With MACE-MPA-0 (machine-learned potential), we obtain for CoNiSi$_4$ (Pmmn) a volume of 13.2 Å³/atom.
Calculations on Al$_2$Pt$_3$Rh$_3$ (Pmmm) with DFT-r2SCAN yield a density of states N(E) averaged over approximately E$_F$ ± 0.2 eV of 0.633 states/eV per atom.
With HSEsol, we obtain for GeSi$_3$Ti$_3$Zr (Pm) (+5.4% shear strain between [100] and [010]) a theoretical energy gap of 0.00 eV.
Calculations on Mg$_4$Pb (P$\bar{3}$m1) with DFT-r2SCAN yield a density of states N(E) averaged over approximately E$_F$ ± 0.2 eV of 0.345 states/eV per atom.
With rVV10, we obtain for C5H8NO3PS (P21/c) (at 4.5 GPa) a volume of 8.8 Å³/atom. In experiments on C5H8NO3PS (P21/c) at ambient pressure, the volume is 10.40 Å³/atom (200 K, diffraction).
With WC, we obtain for BiLi$_3$O$_4$ (I$\bar{4}$2m) (remark: doubtful) a hole eff. mass (directional harmonic avg.) of 1.045 mₑ.
Calculations on LaZn$_4$ (Cmcm) (+5.4% shear strain between [001] and [100]) with DFT-r2SCAN yield a ⟨d$_{NN}$⟩ of 2.645 Å, a d$_{min}$(Zn–first shell) of 2.478 Å and a longest Zn bond length in the first coordination shell of 3.019 Å.
With DFT-PBEsol, we obtain for dichromium boride (Cr$_2$B) (Fddd) (+3% uniaxial strain along [100]) an E$_{strained}$ − E$_{unstrained}$ of 12.45 meV per atom and a stress along the uniaxial loading direction (positive for tension) of 14.42 GPa.
Calculations on In$_2$Rh$_2$Sn (P$\bar{3}$m1) with DFT-r2SCAN yield an elastic modulus C$_{33}$ of 221.7 GPa, an elastic modulus C$_{44}$ of 55.81 GPa, a Poisson's ratio from the Hill-averaged bulk and shear moduli of 0.321, a v$_L$ (polycrystal) of 4.660 km/s, a transverse acoustic velocity v$_T$ in polycrystalline form of 2.393 km/s and a Θ$_D$ (elastic) of 298.4 K.
With GFN1-xTB (tight binding), we obtain for rock-salt vanadium(III) nitride (at 16 GPa) a volume of 7.6 Å³/atom. Experiment gives VN (Fm-3m) at ambient pressure a volume of 8.79 Å³/atom (diffraction).
With EAM (force field), we obtain for Al$_5$Cu$_2$NiPt$_2$ (Cm) (remark: doubtful: it relaxed to a cell whose proportions differ from the given one's by over 8%; without LO-TO splitting) a top zone-centre optical mode of 348 cm^-1.
Calculations on SbS2 (C2/m) with HSE06+D3 yield a lattice constant a of 12.32 Å, a unit cell dimension b of 3.890 Å, a cell parameter along the c axis of 7.015 Å, a volumetric mass density of 3.952 g cm⁻³, a ⟨d$_{NN}$⟩ of 2.305 Å and a lattice angle β of the conventional cell of 111.7 degrees.
Calculations on CHfNTa (P3m1) (on the lattice of HfMoCN) with DFT-r2SCAN yield a density of states N(E) averaged over approximately E$_F$ ± 0.2 eV of 0.401 states/eV per atom.
With DFT-PBEsol, we obtain for CoMnNi$_3$Pt$_4$ (Imm2) (+1% biaxial strain in the (001) plane) a longest Ni bond length in the first coordination shell of 2.764 Å and a strain perpendicular to the (001) plane of -0.811 %.
With M05-2X, we obtain for Ca2LaNbO6 (P21/c) (+1% uniaxial strain along [001]) a theoretical energy gap of 8.20 eV.
With DFT-PBEsol, we obtain for Ce$_2$Co$_2$GeH$_2$Pb (P4mm) a volumetric mass density of 9.190 g cm⁻³, a ⟨d$_{NN}$⟩ of 2.392 Å, a lattice constant a of 4.094 Å, a cell parameter along the c axis of 7.332 Å and a ⟨d$_{NN}$⟩ (Pb site, 4-fold coordination) of 2.593 Å.